Computed values

Crystal & Space group & Case & Theory & Result & experiment \\
\hline
wakefieldite (yttrium orthovanadate) & - & - & PET-OMAD-S (machine-learned potential) & isotropic shear modulus μ (Hill approximation) 49.55 GPa; E$_{Hill}$ 132.3 GPa; elastic stiffness constant C$_{11}$ 238.6 GPa; elastic stiffness constant C$_{12}$ 49.83 GPa; elastic stiffness constant C$_{13}$ 83.84 GPa; elastic stiffness constant C$_{33}$ 306.4 GPa & Young's modulus 133 GPa, C11 244.5 GPa (zircon, 300 K, ultrasonic), C12 48.9 GPa, C13 81.2 GPa, C33 313.7 GPa (zircon, 300 K, ultrasonic) \\
zinc-blende mercury telluride & - & - & DFT-PBEsol & isotropic shear modulus μ (Hill approximation) 14.08 GPa; E$_{Hill}$ 38.01 GPa; elastic stiffness constant C$_{11}$ 52.57 GPa; elastic stiffness constant C$_{12}$ 36.79 GPa; elastic stiffness constant C$_{44}$ 20.76 GPa; Hill-averaged Poisson ratio 0.349 & shear modulus 14.7 GPa, Young's modulus 39.4 GPa (290 K, Hill average from single-crystal stiffnesses), C11 53.86 GPa (single crystal, 290 K, ultrasonic), C12 38.1 GPa (zincblende, 290 K), C44 20.4 GPa (single crystal, 290 K), Poisson's ratio 0.344 (isotropic average of measured elastic constants) \\
In$_{2}$S$_{3}$ (indium sulfide) & No. 9 & - & DFT-PBEsol & isotropic shear modulus μ (Hill approximation) 12.99 GPa; E$_{Hill}$ 32.88 GPa; Hill-averaged Poisson ratio 0.265; polycrystalline longitudinal elastic wave velocity v$_{l}$ 3.089 km/s; polycrystalline transverse sound velocity 1.746 km/s; Debye temperature from elastic constants 196.7 K & - \\
TiMoN$_{2}$ & No. 44 & - & DFT-PBE & isotropic shear modulus μ (Hill approximation) 233.6 GPa; E$_{Hill}$ 561.5 GPa; Hill-averaged Poisson ratio 0.202; polycrystalline longitudinal elastic wave velocity v$_{l}$ 9.309 km/s; polycrystalline transverse sound velocity 5.690 km/s; Debye temperature from elastic constants 871.5 K & - \\
Al2PSb & P3m1 & - & PET-OMAD-S (machine-learned potential) & isotropic shear modulus μ (Hill approximation) 29.76 GPa; E$_{Hill}$ 77.01 GPa; elastic stiffness constant C$_{11}$ 102.1 GPa; elastic stiffness constant C$_{12}$ 45.27 GPa; elastic stiffness constant C$_{13}$ 35.43 GPa; elastic stiffness constant C$_{33}$ 124.5 GPa & - \\
Cd$_{4}$SeS$_{3}$ & No. 215 & - & PET-OMAD-S (machine-learned potential) & isotropic shear modulus μ (Hill approximation) 15.52 GPa; E$_{Hill}$ 42.73 GPa; ω$_{max}$(Γ) of the simulation cell 271.4 cm⁻¹; ΔE$_{mix}$ vs. F-43m CdS and F-43m CdSe 4.042 meV atom⁻¹; Hill-averaged Poisson ratio 0.377; polycrystalline longitudinal elastic wave velocity v$_{l}$ 3.934 km/s & - \\
Nb2TiC3 & P-3m1 & - & SevenNet-0 (machine-learned potential) & isotropic shear modulus μ (Hill approximation) 131.3 GPa; E$_{Hill}$ 341.0 GPa; elastic stiffness constant C$_{11}$ 450.4 GPa; elastic stiffness constant C$_{12}$ 184.8 GPa; elastic stiffness constant C$_{13}$ 214.8 GPa; elastic stiffness constant C$_{33}$ 403.2 GPa & - \\
CdIn2 & Fm-3m & - & PET-OMAD-S (machine-learned potential) & isotropic shear modulus μ (Hill approximation) 4.83 GPa; E$_{Hill}$ 13.92 GPa; elastic stiffness constant C$_{11}$ 45.09 GPa; elastic stiffness constant C$_{12}$ 35.95 GPa; elastic stiffness constant C$_{44}$ 5.02 GPa; Hill-averaged Poisson ratio 0.441 & - \\
Cs$_{3}$LiF$_{4}$ & No. 221 & - & PET-OMAD-S (machine-learned potential) & isotropic shear modulus μ (Hill approximation) 12.69 GPa; E$_{Hill}$ 32.71 GPa; ω$_{max}$(Γ) of the simulation cell 200.2 cm⁻¹; Hill-averaged Poisson ratio 0.289; polycrystalline longitudinal elastic wave velocity v$_{l}$ 3.192 km/s; polycrystalline transverse sound velocity 1.739 km/s & - \\
BaCd$_{2}$Sb$_{2}$ & No. 164 & - & PET-OMAD-S (machine-learned potential) & isotropic shear modulus μ (Hill approximation) 12.95 GPa; E$_{Hill}$ 35.04 GPa; elastic stiffness constant C$_{11}$ 72.18 GPa; elastic stiffness constant C$_{12}$ 26.30 GPa; elastic stiffness constant C$_{13}$ 27.00 GPa; elastic stiffness constant C$_{33}$ 55.67 GPa & - \\
c-boron phosphide & - & under uniaxial strain of -3% in the [111] direction & DFT-PBEsol & isotropic shear modulus μ (Hill approximation) 169.1 GPa; E$_{Hill}$ 388.8 GPa; strain energy 14.65 meV atom⁻¹; applied uniaxial stress (σ > 0 for tension) -13.15 GPa; Hill-averaged Poisson ratio 0.149 & unstrained BP (F-43m): shear modulus 157 GPa (polycrystal, derived from nanoindentation modulus and X-ray bulk modulus), Young's modulus 324 GPa, Poisson's ratio 0.19 \\
L21 ZrCu$_{2}$Al & - & - & PET-OMAD-S (machine-learned potential) & isotropic shear modulus μ (Hill approximation) 38.74 GPa; E$_{Hill}$ 105.5 GPa; elastic stiffness constant C$_{11}$ 160.7 GPa; elastic stiffness constant C$_{12}$ 110.4 GPa; elastic stiffness constant C$_{44}$ 51.73 GPa; Hill-averaged Poisson ratio 0.362 & - \\
ScCuS2 & P3m1 & - & DFT-PBEsol & isotropic shear modulus μ (Hill approximation) 40.61 GPa; E$_{Hill}$ 106.9 GPa; elastic stiffness constant C$_{11}$ 163.0 GPa; elastic stiffness constant C$_{12}$ 65.26 GPa; elastic stiffness constant C$_{13}$ 62.38 GPa & - \\
Si$_{2}$GeSn & No. 115 & -1% (001) biaxial strain & DFT-PBEsol & isotropic shear modulus μ (Hill approximation) 46.10 GPa; E$_{Hill}$ 114.4 GPa; elastic stiffness constant C$_{11}$ 143.4 GPa; elastic stiffness constant C$_{12}$ 26.06 GPa; elastic stiffness constant C$_{13}$ 49.89 GPa; elastic stiffness constant C$_{33}$ 123.9 GPa & - \\
ScInSi$_{2}$O$_{7}$ & No. 5 & - & PET-OMAD-S (machine-learned potential) & isotropic shear modulus μ (Hill approximation) 65.10 GPa; E$_{Hill}$ 172.0 GPa; ω$_{max}$(Γ) of the simulation cell 1122 cm⁻¹; ΔE$_{mix}$ vs. C2/m Sc$_{2}$Si$_{2}$O$_{7}$ and C2/m In$_{2}$Si$_{2}$O$_{7}$ 3.673 meV atom⁻¹; Hill-averaged Poisson ratio 0.321; polycrystalline longitudinal elastic wave velocity v$_{l}$ 7.663 km/s & - \\
CuAu-ordered AlGaAs$_{2}$ & - & - & PET-OMAD-S (machine-learned potential) & isotropic shear modulus μ (Hill approximation) 36.78 GPa; E$_{Hill}$ 92.86 GPa; ω$_{max}$(Γ) of the simulation cell 357.6 cm⁻¹; ΔE$_{mix}$ vs. F-43m GaAs and F-43m AlAs 4.293 meV atom⁻¹; Hill-averaged Poisson ratio 0.263; polycrystalline longitudinal elastic wave velocity v$_{l}$ 5.048 km/s & - \\
rock-salt sodium fluoride & No. 225 & 4.5 GPa & DFT-PBEsol & isotropic shear modulus μ (Hill approximation) 38.01 GPa; E$_{Hill}$ 96.58 GPa; elastic stiffness constant C$_{11}$ 153.0 GPa; elastic stiffness constant C$_{12}$ 28.60 GPa; elastic stiffness constant C$_{44}$ 27.03 GPa & NaF (Fm-3m) at ambient pressure: shear modulus 31.2 GPa (isotropic average of measured elastic constants), Young's modulus 77 GPa (polycrystal, 298 K), C12 24.59 GPa (300 K), C44 28 GPa (single crystal); NaF (villiaumite, Fm-3m) at ambient pressure: C11 97.1 GPa (single crystal, 298 K) \\
Co$_{4}$GeSi$_{3}$ & No. 146 & - & PET-OMAD-S (machine-learned potential) & isotropic shear modulus μ (Hill approximation) 108.7 GPa; E$_{Hill}$ 278.8 GPa; elastic stiffness constant C$_{11}$ 359.8 GPa; elastic stiffness constant C$_{12}$ 139.2 GPa; elastic stiffness constant C$_{13}$ 141.6 GPa; elastic stiffness constant C$_{33}$ 363.1 GPa & - \\
TaRu$_{3}$ & No. 221 & - & PET-OMAD-S (machine-learned potential) & isotropic shear modulus μ (Hill approximation) 124.0 GPa; E$_{Hill}$ 325.7 GPa; elastic stiffness constant C$_{11}$ 399.2 GPa; elastic stiffness constant C$_{12}$ 235.7 GPa; elastic stiffness constant C$_{44}$ 164.0 GPa; Hill-averaged Poisson ratio 0.313 & - \\
β-silicon carbide & - & 20 GPa & DFT-PBEsol & isotropic shear modulus μ (Hill approximation) 201.1 GPa; E$_{Hill}$ 491.4 GPa; elastic stiffness constant C$_{11}$ 463.2 GPa; elastic stiffness constant C$_{12}$ 210.4 GPa; elastic stiffness constant C$_{44}$ 274.4 GPa & SiC (F-43m) at ambient pressure: Young's modulus 450 GPa (polycrystal, CVD, average of commercial grades), C11 395 GPa; SiC (cubic, F-43m) at ambient pressure: C12 142 GPa; SiC (β, F-43m) at ambient pressure: shear modulus 186 GPa, C44 256 GPa (single crystal, 298 K) \\
AlB$_{3}$N$_{4}$ & No. 115 & -1.5% (100) biaxial strain & DFT-PBEsol & isotropic shear modulus μ (Hill approximation) 255.7 GPa; E$_{Hill}$ 617.8 GPa; strain energy 8.450 meV atom⁻¹; direction-averaged in-plane stress σ$_{ip}$ (positive for tension) -13.23 GPa; Hill-averaged Poisson ratio 0.208 & - \\
RbKTe & No. 216 & - & DFT (LDA) & isotropic shear modulus μ (Hill approximation) 6.21 GPa; E$_{Hill}$ 16.42 GPa; ω$_{max}$(Γ) of the simulation cell 102.5 cm⁻¹; ΔE$_{mix}$ vs. Fm-3m K$_{2}$Te and Fm-3m Rb$_{2}$Te 7.948 meV atom⁻¹; Hill-averaged Poisson ratio 0.321; polycrystalline longitudinal elastic wave velocity v$_{l}$ 2.761 km/s & - \\
HfNbN & No. 156 & - & MACE-MPA-0 (machine-learned potential) & isotropic shear modulus μ (Hill approximation) 81.95 GPa; E$_{Hill}$ 217.2 GPa; elastic stiffness constant C$_{11}$ 379.5 GPa; elastic stiffness constant C$_{12}$ 122.6 GPa; elastic stiffness constant C$_{13}$ 129.0 GPa; elastic stiffness constant C$_{33}$ 346.2 GPa & - \\
NaI & Fm-3m & - & DFT-PBEsol & isotropic shear modulus μ (Hill approximation) 9.14 GPa; E$_{Hill}$ 23.27 GPa; elastic stiffness constant C$_{11}$ 36.07 GPa; elastic stiffness constant C$_{12}$ 7.60 GPa; elastic stiffness constant C$_{44}$ 6.74 GPa & shear modulus 8.5 GPa (cubic, polycrystal, 293 K), Young's modulus 21.85 GPa (NaCl structure, polycrystal, 298 K, Voigt-Reuss-Hill average of single-crystal constants, from single-crystal elastic constants), C11 30.25 GPa (NaCl structure, single crystal, 298 K, adiabatic, ultrasonic), C12 9.12 GPa (single crystal, 300 K), C44 7.4 GPa (295 K) \\
RhCuAl$_{2}$ & No. 123 & - & PET-OMAD-S (machine-learned potential) & isotropic shear modulus μ (Hill approximation) 64.04 GPa; E$_{Hill}$ 168.7 GPa; elastic stiffness constant C$_{11}$ 211.5 GPa; elastic stiffness constant C$_{12}$ 118.1 GPa; elastic stiffness constant C$_{13}$ 136.2 GPa; elastic stiffness constant C$_{33}$ 178.2 GPa & - \\
HfV$_{2}$NbN$_{4}$ & No. 187 & - & PET-OMAD-S (machine-learned potential) & isotropic shear modulus μ (Hill approximation) 155.6 GPa; E$_{Hill}$ 396.4 GPa; elastic stiffness constant C$_{11}$ 509.4 GPa; elastic stiffness constant C$_{12}$ 176.2 GPa; elastic stiffness constant C$_{13}$ 176.3 GPa; elastic stiffness constant C$_{33}$ 555.3 GPa & - \\
Pd & Fm-3m & at 8 GPa & PET-OMAD-S (machine-learned potential) & isotropic shear modulus μ (Hill approximation) 42.95 GPa; E$_{Hill}$ 121.3 GPa; elastic stiffness constant C$_{11}$ 252.9 GPa; elastic stiffness constant C$_{12}$ 218.6 GPa; elastic stiffness constant C$_{44}$ 77.94 GPa; Hill-averaged Poisson ratio 0.412 & Pd (Fm-3m) at ambient pressure: C44 72 GPa (single crystal); Pd (cubic, Fm-3m) at ambient pressure: C11 227.1 GPa (single crystal); Pd (fcc, Fm-3m) at ambient pressure: shear modulus 43.6 GPa, Young's modulus 123 GPa, C12 176 GPa (298 K), Poisson's ratio 0.39 (298 K, annealed) \\
Li$_{4}$IBr$_{3}$ & No. 221 & - & DFT (LDA) & isotropic shear modulus μ (Hill approximation) 20.01 GPa; E$_{Hill}$ 49.37 GPa; ω$_{max}$(Γ) of the simulation cell 321.6 cm⁻¹; ΔE$_{mix}$ vs. Fm-3m LiBr and Fm-3m LiI 23.28 meV atom⁻¹; Hill-averaged Poisson ratio 0.234; polycrystalline longitudinal elastic wave velocity v$_{l}$ 3.778 km/s & - \\
TlMgBi & No. 129 & - & DFT-PBEsol & isotropic shear modulus μ (Hill approximation) 10.28 GPa; E$_{Hill}$ 27.83 GPa; elastic stiffness constant C$_{11}$ 56.38 GPa; elastic stiffness constant C$_{12}$ 27.58 GPa; elastic stiffness constant C$_{13}$ 19.05 GPa; elastic stiffness constant C$_{33}$ 44.12 GPa & - \\
TiTaCN & No. 123 & - & MACE-MPA-0 (machine-learned potential) & isotropic shear modulus μ (Hill approximation) 177.5 GPa; E$_{Hill}$ 446.8 GPa; elastic stiffness constant C$_{11}$ 566.7 GPa; elastic stiffness constant C$_{12}$ 250.0 GPa; elastic stiffness constant C$_{13}$ 131.5 GPa; elastic stiffness constant C$_{33}$ 622.2 GPa & - \\
NaCl-type scandium antimonide & - & - & DFT-PBEsol & isotropic shear modulus μ (Hill approximation) 38.03 GPa; E$_{Hill}$ 96.96 GPa; elastic stiffness constant C$_{11}$ 168.7 GPa; elastic stiffness constant C$_{12}$ 23.31 GPa; elastic stiffness constant C$_{44}$ 23.89 GPa; ω$_{max}$(Γ) of the simulation cell 220.9 cm⁻¹ & - \\
pyrite-type platinum dibismuthide & No. 205 & - & DFT-PBEsol & isotropic shear modulus μ (Hill approximation) 30.11 GPa; E$_{Hill}$ 81.72 GPa; elastic stiffness constant C$_{11}$ 155.4 GPa; elastic stiffness constant C$_{12}$ 65.47 GPa; elastic stiffness constant C$_{44}$ 22.90 GPa; Hill-averaged Poisson ratio 0.357 & - \\